Simulation summary

Y2Ni2SiTe (R3m) by PET-OMat-S+D3(BJ) (machine-learned potential) => bulk modulus 100 GPa
CuKS4Y2 (No. 63) by PBEsol => lattice constant a 3.900 Å, lattice constant b 13.32 Å, lattice constant c 13.51 Å [observed: a = 3.947, b = 13.345, c = 13.668 Å (diffraction, on the paper's own axes)]